How well do first-principles methods describe NaGeTaO5 (C2/c)?

Volume. Calculations give 12.84 Å³/atom with r2SCAN, 12.52 Å³/atom with HSE06+D3, 13.41 Å³/atom with B3LYP, 13.5 Å³/atom with MACE-MPA-0 (machine-learned potential), 13 Å³/atom with HSE06, 12.64 Å³/atom with r²SCAN+rVV10, 12.93 Å³/atom with PBEsol, 13.23 Å³/atom with PBE and 12.71 Å³/atom with SCAN. In the lab it is 12.75 Å³/atom (diffraction) and 12.88 Å³/atom (295 K, diffraction).